First-principles data

We ran PBE on chlorargyrite (AgCl) (-2% biaxial strain in the (111) plane) and found that its lattice constant a is 5.588 Å, its density is 5.464 g/cm³, its mean distance to the nearest neighbour is 2.794 Å, its shortest distance from Ag to its first shell of neighbours is 2.794 Å, its longest distance from Ag to its first shell of neighbours is 2.794 Å and its strain normal to the (111) plane is 2.985 %. When unstrained AgCl (cerargyrite, Fm-3m) is measured, the density is 5.56 g/cm³ (given as specific gravity). When unstrained AgCl (chlorargyrite, rock salt, Fm-3m) is measured, a = 5.549 Å (299 K, X-ray diffraction).
We ran r2SCAN on hexagonal Co2Al5 in P6_3/mmc and found that its lattice constant a is 7.605 Å, its lattice constant c is 7.513 Å, its density is 4.462 g/cm³, its mean distance to the nearest neighbour is 2.366 Å, its shortest distance from Co to its first shell of neighbours is 2.322 Å and its longest distance from Co to its first shell of neighbours is 2.895 Å. Experimentally, Co2Al5 (P63/mmc) has a = 7.656, c = 7.593 Å (D8_11) and a density of 4.329 g/cm³ (X-ray).
When orthorhombic WTiSi2 in Pmm2 (+1% biaxial strain in the (001) plane) is calculated with r2SCAN, the lattice constant a is 3.097 Å, the lattice constant b is 4.052 Å, the lattice constant c is 4.682 Å, the density is 8.137 g/cm³, the mean distance to the nearest neighbour is 2.617 Å and the shortest distance from Ti to its first shell of neighbours is 2.637 Å.
We ran PBEsol on Ga5AlN6 in P3m1 (+0.5% uniaxial strain along [11-20]) and found that its lattice constant a is 3.170 Å, its lattice constant c is 15.45 Å, its density is 5.658 g/cm³, its mean distance to the nearest neighbour is 1.931 Å, its shortest distance from N to its first shell of neighbours is 1.896 Å and its longest distance from N to its first shell of neighbours is 1.958 Å.
We ran PBEsol on orthorhombic TiHf in Pmm2 (-1% uniaxial strain along [100]) and found that its lattice constant a is 2.956 Å, its lattice constant b is 4.721 Å, its lattice constant c is 8.172 Å, its density is 9.889 g/cm³, its mean distance to the nearest neighbour is 2.785 Å and its shortest distance from Hf to its first shell of neighbours is 2.745 Å.
When orthorhombic GdMnGe2 in Immm is calculated with PBE+U, the lattice constant a is 5.600 Å, the lattice constant b is 8.288 Å and the lattice constant c is 19.35 Å.
We ran PBEsol on keatite (SiO2) in P43212 and found that its lattice constant a is 7.529 Å, its lattice constant c is 9.130 Å, its density is 2.313 g/cm³, its mean distance to the nearest neighbour is 1.615 Å and its shortest distance from Si to another atom is 1.612 Å. Experiment gives it a = 7.446, c = 8.584 Å (293 K, diffraction). Experiment gives SiO2 (phase not stated) a density of 2.65 g/cm³ (crystalline).
When monoclinic HfVSe4 in C2/m is calculated with PBE+D3(BJ), the lattice constant a is 13.42 Å, the lattice constant b is 3.538 Å, the lattice constant c is 6.147 Å, the density is 6.962 g/cm³, the mean distance to the nearest neighbour is 2.554 Å and the β of the conventional cell is 117.0 °.
We ran PBE on trigonal BaSrMg4Bi4 in P-3m1 and found that its lattice constant a is 4.886 Å, its lattice constant c is 16.36 Å, its density is 5.684 g/cm³ and its mean distance to the nearest neighbour is 3.089 Å.
When orthorhombic TiNbVN3 in Imm2 (+3% uniaxial strain along [100]) is calculated with PBE, the lattice constant a is 3.095 Å, the lattice constant b is 4.275 Å, the lattice constant c is 8.987 Å, the density is 6.529 g/cm³, the mean distance to the nearest neighbour is 2.116 Å and the shortest distance from Nb to its first shell of neighbours is 2.138 Å.
We ran PBE+D3(BJ) on trigonal V2S3Se in P3m1 and found that its lattice constant a is 3.174 Å, its lattice constant c is 11.77 Å, its density is 4.481 g/cm³ and its mean distance to the nearest neighbour is 2.361 Å.
We ran PBE on tetragonal Sr2MnReBi4 in I-4m2 (remark: doubtful) and found that its lattice constant a is 4.510 Å, its lattice constant c is 22.73 Å, its density is 8.995 g/cm³ and its mean distance to the nearest neighbour is 3.056 Å.
When triclinic Li2CuW2O8 in P-1 is calculated with PBE, the lattice constant a is 5.092 Å, the lattice constant b is 5.475 Å, the lattice constant c is 5.972 Å, the density is 6.503 g/cm³, the mean distance to the nearest neighbour is 1.888 Å and the shortest distance from Li to its first shell of neighbours is 2.019 Å. In the lab, it shows a = 4.962, b = 5.492, c = 5.884 Å (powder XRD, on the paper's own axes).
We ran PBEsol on trigonal Si3Ge2Sn in P3m1 and found that its lattice constant a is 4.016 Å, its lattice constant c is 9.905 Å, its density is 4.180 g/cm³ and its mean distance to the nearest neighbour is 2.427 Å.
When monoclinic Pt3Cd4 in C2/m is calculated with PBE, the lattice constant a is 12.55 Å, the lattice constant b is 4.473 Å, the lattice constant c is 5.558 Å, the density is 11.66 g/cm³, the mean distance to the nearest neighbour is 2.748 Å and the β of the conventional cell is 109.1 °.
When baddeleyite-type NbNO in P2_1/c is calculated with PBE, the lattice constant a is 4.996 Å, the lattice constant b is 5.047 Å, the lattice constant c is 5.212 Å, the density is 6.305 g/cm³, the mean distance to the nearest neighbour is 2.009 Å and the β of the conventional cell is 99.82 °. When it is measured, a = 4.97, b = 5.033, c = 5.193 Å (298 K, X-ray diffraction, on the paper's own axes).
We ran PBEsol on wurtzite MgS (-0.8% biaxial strain in the (0001) plane) and found that its lattice constant a is 3.994 Å, its lattice constant c is 6.475 Å, its density is 2.093 g/cm³, its mean distance to the nearest neighbour is 2.437 Å, its shortest distance from S to its first shell of neighbours is 2.437 Å and its longest distance from S to its first shell of neighbours is 2.449 Å. Measurements on unstrained MgS (cubic, Fm-3m) find a density of 2.68 g/cm³ (298 K).
We ran PBE on trigonal SnPb4Si in P3m1 (at 3 GPa) and found that its lattice constant a is 4.574 Å, its lattice constant c is 23.34 Å, its density is 7.664 g/cm³, its mean distance to the nearest neighbour is 2.789 Å, its shortest distance from Sn to its first shell of neighbours is 2.724 Å and its longest distance from Sn to its first shell of neighbours is 2.928 Å.
We ran PBEsol on orthorhombic MgNiZn in Imma (at 3 GPa) and found that its lattice constant a is 4.867 Å, its lattice constant b is 5.021 Å, its lattice constant c is 6.717 Å, its density is 6.004 g/cm³ and its mean distance to the nearest neighbour is 2.537 Å.
When trigonal LaAgOS in P3m1 (at 1 GPa) is calculated with PBEsol, the lattice constant a is 4.121 Å, the lattice constant c is 5.755 Å, the density is 5.784 g/cm³, the mean distance to the nearest neighbour is 2.386 Å, the shortest distance from Ag to its first shell of neighbours is 2.392 Å and the longest distance from Ag to its first shell of neighbours is 2.646 Å. As measured, LaAgOS (P4/nmm) at ambient pressure has a density of 6.3 g/cm³ (directly measured, not from X-ray cell, measured density).
When shandite-type Rh3Pb2Se2 is calculated with PBEsol, the lattice constant a is 5.718 Å, the lattice constant c is 14.42 Å, the density is 10.75 g/cm³, the mean distance to the nearest neighbour is 2.550 Å, the shortest distance from Rh to its first shell of neighbours is 2.415 Å and the longest distance from Rh to its first shell of neighbours is 2.415 Å. Experiment gives Rh3Pb2Se2 (R-3m) a = 5.724 Å (X-ray diffraction) and a density of 10.76 g/cm³ (X-ray density).
When CdAs2 in I4122 is calculated with r2SCAN, the lattice constant a is 8.052 Å, the lattice constant c is 4.711 Å, the density is 5.703 g/cm³ and the mean distance to the nearest neighbour is 2.537 Å. In experiments on it, a = 7.954, c = 4.678 Å and the density is 5.8 g/cm³ (tetragonal).
When trigonal Al6N5P in P3m1 (+2% biaxial strain in the (0001) plane) is calculated with PBEsol, the lattice constant a is 3.268 Å, the lattice constant c is 15.63 Å, the density is 3.020 g/cm³, the mean distance to the nearest neighbour is 1.936 Å, the shortest distance from Al to its first shell of neighbours is 1.904 Å and the longest distance from Al to its first shell of neighbours is 1.956 Å.
We ran PBE+U on cubic MnZnNi4O8 in F-43m and found that its lattice constant a is 8.365 Å.